Computed values

formula  symmetry  system  theory  remark  result  experimental value
B2 AgSc  -  -  vdW-DF2  -  volume per atom 21.6 Å³/atom  volume = 19.86 Å³/atom (diffraction)
rutile SnO2  P42/mnm  -  DFT-PBEsol  -  isotropic shear modulus 88.4 GPa; E (polycrystalline average) 230 GPa; Poisson's ratio (polycrystalline average) 0.300; elastic stiffness coefficient c11 230 GPa; elastic stiffness coefficient c12 161 GPa; elastic stiffness coefficient c13 143 GPa  shear modulus = 101.8 GPa (cassiterite (rutile structure), 298 K, isotropic average), Young's modulus = 233 GPa, Poisson's ratio = 0.29 (single crystal, Voigt-Reuss-Hill average of ultrasonic elastic constants), C11 = 261.7 GPa (cassiterite (rutile structure), 298 K), C12 = 177.2 GPa (single crystal), C13 = 155.5 GPa (cassiterite (rutile structure), 298 K)
β1-Ni₃Si  -  -  r2SCAN0  -  lattice parameter a 3.434 Å  a = 3.5 Å (L1_2)
CaNb2O6  Pbcn  -  r2SCAN+rVV10  -  heat of formation -3.17 eV/atom  formation enthalpy = -2675.2 kJ/mol (298 K)
spinel Cr₂ZnS₄  -  -  r2SCAN+D3  D3 may have made this false; the highest polar mode's  νTO(Γ) 376 1/cm  -
AlCaSiN₃  #9  r2SCAN-optimized structure  DD-r2SCANH  -  calculated electronic band gap 5.59 eV  AlCaSiN3 (orthorhombic, Cmc21): band gap = 4.91 eV
B1 SrO  -  -  r2SCANh  -  static k value 16.3  static permittivity = 13
tetragonal FeTe  -  -  vdW-DF2  -  heat of formation -0.04 eV/atom  -